Q: What does vdW-DF give for Ag12Bi3Sn (P4/mmm, no. 123)?
A: The ΔEf is 0.09 eV atom⁻¹.

Task: estimate the rVV10 result for Sc2Re2BC2 (P1, no. 1) (remark: doubtful: it includes the strain energy of another functional's geometry).
Answer: ΔEf -0.36 eV atom⁻¹

Task: estimate the PET-MAD-S 1.6 (machine-learned potential) result for Cs2TaBr6 (Fm-3m).
Answer: ΔEf -1.67 eV atom⁻¹

Task: estimate the rev-vdW-DF2 result for WTe2 (P63/mmc, no. 194).
Answer: ΔEf 0.08 eV atom⁻¹
In the lab, WTe2 (Pmn21) shows a formation enthalpy of -38 kJ/mol (single crystal, 298.15 K, fluorine combustion calorimetry).

Q: What does MACE-MPA-0 (machine-learned potential) give for Mg3CdHgSeTe4 (Cm, no. 8)?
A: The ΔEf is -0.71 eV atom⁻¹.

Task: estimate the GGA-PBEsol result for Au3TaTe4 (P-42m).
Answer: ΔEf -0.01 eV atom⁻¹

Q: What does PET-OMat-S (machine-learned potential) give for TaCr2C (Cmmm, no. 65)?
A: The ΔEf is -0.14 eV atom⁻¹.

Q: What does HSE give for FeMn2S4 (C2/m, no. 12) (remark: doubtful: the cell isn't fully relaxed)?
A: The ΔEf is -0.67 eV atom⁻¹.

Task: estimate the r²SCAN+rVV10 result for Ni12AlBi3 (P4/mmm, no. 123).
Answer: ΔEf 0.05 eV atom⁻¹

Q: What does WC give for CuMoF6 (P-3, no. 147) (remark: doubtful: it includes the strain energy of another functional's geometry)?
A: The ΔEf is -1.97 eV atom⁻¹.

Task: estimate the vdW-DF-cx result for VPt3 (P63/mmc, no. 194).
Answer: ΔEf -0.45 eV atom⁻¹
Measurements on VPt3 (I4/mmm) find a formation enthalpy of -110 kJ/mol (direct synthesis calorimetry at 1473 K).

Q: What does GGA-PBEsol give for Cs2TeO3 (P321, no. 150)?
A: The ΔEf is -1.55 eV atom⁻¹.

Q: What does DFT-LDA give for Ti4Te5S3 (Cm) (remark: doubtful: it includes the strain energy of another functional's geometry)?
A: The ΔEf is -0.98 eV atom⁻¹.

Task: estimate the AM05 result for Ga4NP2Sb (P3m1, no. 156) (remark: doubtful: it includes the strain energy of another functional's geometry).
Answer: ΔEf -0.12 eV atom⁻¹

Task: estimate the MS-PBEl result for V2CS (P63/mmc, no. 194).
Answer: ΔEf -0.70 eV atom⁻¹

Q: What does r²SCAN give for UCuGa (P63/mmc)?
A: The ΔEf is -0.22 eV atom⁻¹.

Q: What does r²SCAN give for Pb2CaB6O12 (R-3, no. 148)?
A: The ΔEf is -2.50 eV atom⁻¹.

Task: estimate the rev-vdW-DF2 result for PtS2O8 (C2/m).
Answer: ΔEf -1.06 eV atom⁻¹

Task: estimate the WC result for CrIr3 (Pm-3m).
Answer: ΔEf -0.21 eV atom⁻¹

Task: estimate the GGA-PBEsol result for Y2CoReCSi2 (Cm).
Answer: ΔEf -0.71 eV atom⁻¹

Q: What does GGA-PBEsol give for Hf2CrSi2 (C2/m) (spins ferromagnetic)?
A: The ΔEf is -0.69 eV atom⁻¹.

Task: estimate the r²SCAN+SOC result for Mg2GaN (R-3m).
Answer: ΔEf -0.50 eV atom⁻¹

Q: What does r²SCAN+rVV10 give for CSe2 (Pbcn, no. 60) (remark: doubtful: it includes the strain energy of another functional's geometry)?
A: The ΔEf is 0.69 eV atom⁻¹.

Q: What does GGA-PBEsol give for Al2PbZrO6 (R3, no. 146)?
A: The ΔEf is -2.73 eV atom⁻¹.